DFT results

r2SCAN+SOC gives the Ti-In-Sn compound Ti6InSn (P-6m2) a DOS within ~0.2 eV of E_F of 0.819 states/eV per atom.
r2SCAN+D3(BJ)-ATM predicts that AsP5 (Cm) has an electron effective mass of 0.28 mₑ.
r²SCAN gives Cd1 O6 Sn1 Te1 (P312) an electron effective mass of 0.27 mₑ.
HSE06 gives Sc2CH2 (P-3m1) (ε_biax = +0.5% in the (0001) plane) a min. optical phonon freq. at Γ (imag. as negative) of 215.8 cm^-1.
HSEsol gives the Cr-Pt compound CrPt4 (I4/m) (remark: not the ground state) a calculated band gap of 0.0 eV.
vdW-DF3-opt1 gives zinc-blende indium nitride (ε_biax = -4.5% in the (110) plane) an atomic volume of 15 Å³/atom. In experiments on unstrained InN (P63mc), the volume is 15.39 Å³/atom (diffraction).
PET-MAD-S 1.6 (machine-learned potential) predicts that SiGe3O8 (P2/m) has an atomic volume of 9 Å³/atom.
r2SCAN+SOC gives ordered Ba0.25Sr0.75NiSi (I4mm) (ε_biax = +0.75% in the (100) plane) an atomic volume of 25 Å³/atom.
r²SCAN gives the rubidium platinum sulfide Rb2PtS2 (Immm) an atomic volume of 26 Å³/atom. As measured, Rb2PtS2 (Immm) has a volume of 26.33 Å³/atom (diffraction).
HSE06 predicts that orthorhombic tridymite (silica) (C222_1) (uniaxially strained by +1.6% along [100]) has an atomic volume of 16 Å³/atom. When unstrained SiO2 (C2221) is measured, the volume is 15.08 Å³/atom (diffraction).
PBEsol gives Cd5MgS4Te2 (P3m1) an atomic volume of 27 Å³/atom.
PET-OMAD-S (machine-learned potential) predicts that the indium copper hafnium selenide InCuHfSe3 (Cmcm) has an atomic volume of 22 Å³/atom.
r²SCAN predicts that HfTi2Al4 (I4/mmm) has an enthalpy of formation of -0.4 eV per atom.
PET-MAD-S 1.6 (machine-learned potential) predicts that BaLa2ZnSe5 (I4/mcm) (remark: without LO-TO splitting) has a top zone-centre optical mode of 254 cm^-1.
PET-OMAD-S+D3(BJ) (machine-learned potential) gives C8 Pb1 Si7 (P-4m2) a min. optical phonon freq. at Γ (imag. as negative) of 87.95 cm^-1, an average lattice thermal conductivity at 300 K of 127.3 W/m-K, a κ_L perpendicular to c at 300 K of 179.8 W/m-K, a κ_ph ∥ c at 300 K of 22.29 W/m-K and a direction-averaged lattice contribution to the thermal conductivity at 300 K with every element isotopically pure of 142.1 W/m-K.
MACE-MPA-0 (machine-learned potential) gives WMnAl (I4mm) a Voigt–Reuss–Hill shear modulus of 71.72 GPa, a Young's modulus E in the Hill approximation of 191.0 GPa, an elastic stiffness c11 of 291.2 GPa, an elastic stiffness c12 of 162.5 GPa, an elastic stiffness c13 of 162.4 GPa and an elastic stiffness c33 of 194.6 GPa.